{"formula": "SrCu2GeSe4", "sg": "Ama2", "case": "(031) surface", "xc": "r2SCAN", "remark": "may be polar", "γ_surf [J m⁻²]": 0.47}
{"formula": "chalcopyrite CuInS2", "sg": "I-42d", "xc": "r2SCAN+rVV10", "cell volume per atom [Å³/atom]": 20.9, "experiment": "volume = 21.20 Å³/atom (diffraction)"}
{"formula": "CaPd3Ge2", "sg": "#12", "case": "neutral calcium vacancy, Ca-rich", "xc": "r2SCAN", "defect formation energy [eV]": 3.48}
{"formula": "Dy4RuTe", "sg": "#62", "xc": "r2SCAN", "remark": "4f moments left out", "net magnetic moment μ [μ_B/atom]": 0.00}
{"formula": "Sc8OsSi7O28", "sg": "#8", "xc": "r2SCAN0", "net magnetic moment μ [μ_B/atom]": 0.00}
{"formula": "Cd3SiO5", "sg": "#129", "xc": "DD-RSH-CAM with spin-orbit coupling", "computed band-gap energy [eV]": 3.72}
{"formula": "Zr3PtC", "sg": "#63", "xc": "r2SCAN+rVV10", "cell volume per atom [Å³/atom]": 17.6}
{"formula": "CdIn2SnO6", "sg": "R3", "xc": "r2SCAN", "enthalpy of formation [eV/atom]": -1.73}
{"formula": "Ba3ZrO5", "sg": "#140", "case": "(1 0 0) facet", "xc": "r2SCAN+rVV10", "remark": "about 1.8 eV more on a face of like energy; the crystal distorts in a learned potential", "χ (semilocal DFT) [eV]": -0.98, "ionization potential (semilocal DFT) [eV]": 2.09}
{"formula": "CsNbN2", "sg": "#227", "xc": "r2SCAN", "enthalpy of formation [eV/atom]": -1.01}
{"formula": "Mn4Co3", "sg": "#148", "xc": "r2SCAN", "maximum local magnetic moment [Bohr magnetons]": 3.44, "magnetic polarization J [T]": 1.83, "abs((N_↑ − N_↓)/(N_↑ + N_↓)) at EF [%]": 86}
{"formula": "tetragonal perovskite PbTiO3", "xc": "r2SCAN+rVV10", "bulk modulus B0 [GPa]": 90, "experiment": "bulk modulus = 85.7 GPa (tetragonal perovskite, X-ray diffraction)"}
{"formula": "Sc2CuSb4", "sg": "#115", "xc": "r2SCAN", "bulk modulus B0 [GPa]": 76}
{"formula": "BaPb3O4", "sg": "#190", "case": "(10-10) facet", "xc": "r2SCAN+rVV10", "γ_surf [J m⁻²]": 0.54}
{"formula": "ZnAlON", "sg": "#33", "xc": "r2SCAN", "cell volume per atom [Å³/atom]": 11.1}
{"formula": "MgIn2GeN4", "sg": "I-42m", "case": "(110) surface", "xc": "r2SCAN+rVV10", "χ (semilocal DFT) [eV]": 4.36, "ionization potential (semilocal DFT) [eV]": 5.71}
{"formula": "Sn2GeSi", "sg": "I-42d", "case": "interstitial Mg", "xc": "r2SCAN", "remark": "sensitive to the k-mesh, may include the filling of a band", "binding energy Eb of one inserted Mg atom [eV]": -1.66, "voltage for inserting one magnesium atom [V]": -0.83}
{"formula": "Ti3Rh2Cd3", "sg": "P4/mmm", "case": "(001) surface, slab: large", "xc": "RPBE", "RPBE-calculated adsorption energy E_ads for CO [eV]": -0.097}
{"formula": "InAl2N3", "sg": "#36", "xc": "HSE06+D3", "computed smallest valence-to-conduction band separation at the same k-point [eV]": 3.71, "computed E_gap with SO coupling [eV]": 3.71, "density [g/cc]": 5.06, "energy above the lowest-energy combination of other phases [meV atom⁻¹]": 7}
{"formula": "ZrSn2", "sg": "Fddd", "xc": "r2SCAN", "density [g/cc]": 7.98, "energy above the lowest-energy combination of other phases [meV atom⁻¹]": -45, "cohesive energy Ec [eV/atom]": 4.51, "total DOS at the Fermi energy [per eV per atom]": 0.34}
{"formula": "ScFe2BC", "sg": "#63", "xc": "r2SCAN", "maximum local magnetic moment [Bohr magnetons]": 1.77, "magnetic polarization J [T]": 0.00, "abs((N_↑ − N_↓)/(N_↑ + N_↓)) at EF [%]": 0.00, "energy of the lowest non-ferromagnetic order relative to the ferromagnetic state [meV per magnetic atom]": -81}
{"formula": "chalcopyrite TlCuS2", "sg": "I-42d", "xc": "r2SCAN", "enthalpy of formation [eV/atom]": -0.32, "experiment": "formation enthalpy = -93.59 kJ/mol (298 K, EMF with Cu4RbCl3I2 solid electrolyte)"}
{"formula": "MoGa2", "sg": "#70", "xc": "r2SCAN", "cell volume per atom [Å³/atom]": 15.1}
{"formula": "Be15SnSe8S8", "sg": "#8", "case": "no spin", "xc": "r2SCANh", "enthalpy of formation [eV/atom]": -0.97}
{"formula": "Co2GaGe2", "sg": "P-3m1", "xc": "r2SCAN", "density [g/cc]": 8.24, "energy above the lowest-energy combination of other phases [meV atom⁻¹]": 51, "cohesive energy Ec [eV/atom]": 4.07, "total DOS at the Fermi energy [per eV per atom]": 0.30}
{"formula": "Al2SiTe", "sg": "#122", "xc": "HSE06+D3", "cell volume per atom [Å³/atom]": 25.3}
{"formula": "Hf6Zr3O", "sg": "Cmc21", "case": "(331) surface", "xc": "r2SCAN", "γ_surf [J m⁻²]": 1.93}
{"formula": "Gd(CN2)F", "sg": "#63", "xc": "PBEsol ΔSCF, scaled to measurement", "estimated energy of the first Ce³⁺ 4f–5d absorption band [eV]": 3.71}
{"formula": "BaMg(SeO3)2", "sg": "#14", "xc": "r2SCAN+rVV10", "net magnetic moment μ [μ_B/atom]": 0.00}
{"formula": "wurtzite ZnO", "case": "(11-20) facet", "xc": "r2SCAN+U", "γ_surf [J m⁻²]": 1.17}
{"formula": "tetragonal BiOI", "xc": "HSE06+D3", "cell volume per atom [Å³/atom]": 23.2, "experiment": "volume = 24.34 Å³/atom (295 K, diffraction)"}
{"formula": "LaSb3O9", "sg": "#63", "xc": "r2SCAN+rVV10", "cell volume per atom [Å³/atom]": 13.2, "experiment": "LaSb3O9 (P21/m): volume = 13.25 Å³/atom (293 K, diffraction)"}